DFT results

[r2SCAN] Mg3Au4In4 (Immm): absorption cross section per unit volume of a small sphere in water from 400 to 700 nm = 11 μm²/μm³, absorption cross section per unit volume of a small sphere in water from 700 to 1350 nm = 1.9 μm²/μm³
[r2SCAN+rVV10] C₁₇H₁₆O₃S (P1̄): CBM effective mass = 6.90 m0
[r2SCAN+rVV10] Tl₂Zr(BO₃)₂ (R3̄m): 6s-projected electron count per Tl site in the occupied bands = 1.8, thallium 6s band centre (filled states only, valence band top at zero) = -2.75 eV, 6p-projected electron count per Tl site in the occupied bands = 0.6, thallium 6p band centre (filled states only, valence band top at zero) = -3.09 eV, 4d-projected electron count per Zr site in the occupied bands = 1.8, zirconium 4d band centre (filled states only, valence band top at zero) = -4.09 eV
[r2SCAN] Cs₂ReClF₅ (I4mm): principal EFG component Vzz at the Cs site = -5.30 ×10²¹ V/m², ηQ(Cs) = 0.68, Cs quadrupolar coupling constant CQ (absolute value) = 0.439 MHz, frequency of the uppermost Cs NQR line = 0.090 MHz, principal EFG component Vzz at the Re site = 4.56 ×10²¹ V/m², ηQ(Re) = 0.00
[r2SCAN+U] K₃FeO₃ (C2/m): magnetic moment = 0.00 μB/atom
[r2SCAN] BaRhP (P2₁3): average QTAIM atomic volume of Ba = 25.4 Å³, average QTAIM atomic volume of Rh = 21.9 Å³, average QTAIM atomic volume of P = 21.4 Å³
[r2SCAN] Sc2IrCuIn4 (Amm2): interband imaginary permittivity ε″ at 3 eV = 17, interband imaginary permittivity ε″ at 5 eV = 9.1
[r2SCAN] PrEuCuS₃ (Pnma): 3p-projected electron count per S site in the occupied bands = 4.7, sulfur 3p band centre (filled states only, valence band top at zero) = -4.10 eV
[r2SCAN] SrIr₂ (P6₃/mmc): average net Bader charge per Sr atom = 1.32 e, average net Bader charge per Ir atom = -0.66 e
[r2SCAN] HfZnAl (P6̄m2): 5d-projected electron count per Hf site in the occupied bands = 3.5, hafnium 5d band centre (filled states only, Fermi level at zero) = -2.24 eV, 3d-projected electron count per Zn site in the occupied bands = 9.9, zinc 3d band centre (filled states only, Fermi level at zero) = -7.71 eV, 3p-projected electron count per Al site in the occupied bands = 2.7, aluminum 3p band centre (filled states only, Fermi level at zero) = -3.29 eV
[r2SCAN] BaTi₂As₂O (P4/mmm): principal EFG component Vzz at the O site = -0.81 ×10²¹ V/m², ηQ(O) = 0.16, O quadrupolar coupling constant CQ (absolute value) = 0.499 MHz, frequency of the uppermost O NQR line = 0.149 MHz
[r2SCAN] LaPtAl₄ (Cmcm): average QTAIM atomic volume of La = 22.3 Å³, average QTAIM atomic volume of Pt = 36.1 Å³, average QTAIM atomic volume of Al = 14.7 Å³
[HSE06] Na2BeGeSe4 (I-4): theoretical smallest direct band-gap energy Eg,dir = 2.98 eV, theoretical Eg^SOC = 2.91 eV
[r2SCAN+rVV10] Nb2SeS3 (P3m1): unscreened Drude plasma frequency ħω_p = 1.72 eV, minimum Drude plasma frequency over polarization directions = 1.25 eV, energy of the lowest plasmon mode = 0.54 eV, above-plasmon transparency window width = 0.51 eV, αs (opaque sample) = 68 %, VLT (10 nm film) = 50 %
[r2SCAN] NiPt₂Te₄ (C2/m): minimum Ni–Te interatomic distance = 2.67 Å, minimum Pt–Te interatomic distance = 2.71 Å
[r2SCAN+rVV10] Li2USnTe4 (P2/m): enthalpy of formation = -0.86 eV atom⁻¹
[r2SCAN] MnRu₃ (P6₃/mmc): Drude plasma energy ħΩ_p = 5.21 eV, rms Fermi velocity ⟨v_F²⟩^(1/2) = 4.41 ×10⁵ m/s, figure of merit ρ0λ = 9.14 ×10⁻¹⁶ Ω m², minimum plasma energy ħω_p = 5.09 eV, largest principal plasma frequency = 5.26 eV, ρλ product along the best axis = 9.06 ×10⁻¹⁶ Ω m²
[r2SCAN] YCuSi₃ (P2/m): average net Bader charge per Y atom = 1.66 e, average net Bader charge per Cu atom = -0.58 e, average net Bader charge per Si atom = -0.36 e
[r2SCAN] TiNi₄Rh (F4̄3m): reflectance (λ = 450 nm) = 64 %, reflectance (λ = 550 nm) = 64 %, reflectance (λ = 633 nm) = 63 %, reflectance (λ = 650 nm) = 64 %
[r2SCAN+U+rVV10] Tl₂CrUCl₈ (P1̄): theoretical smallest direct band-gap energy Eg,dir = 0.81 eV, theoretical Eg^SOC = 0.83 eV
[r2SCAN+U] Cu2V2O7 (C2/m): volume = 13.1 Å^3/atom [observed: Cu2V2O7 (Fdd2): volume 12.71 Å³/atom (diffraction)]
[r2SCAN+rVV10] Na2HfSnSe4 (P2/m), 119Sn Mössbauer spectrum: δIS (Sn, rel. to CaSnO₃ or SnO₂) = 3.77 mm/s, QS(Sn) = -0.21 mm/s, principal EFG component Vzz at the Sn site = 2.50 ×10²¹ V/m², ηQ(Sn) = 0.07
[r2SCAN] Ba₃Zn₂Si₂ (C2/m): interband imaginary permittivity ε″ at 3 eV = 9.9, interband imaginary permittivity ε″ at 5 eV = 6.4
[r2SCAN] YbCo₂Si₂ (I4/mmm): minimum Co–Si interatomic distance = 2.25 Å, minimum Yb–Si interatomic distance = 2.99 Å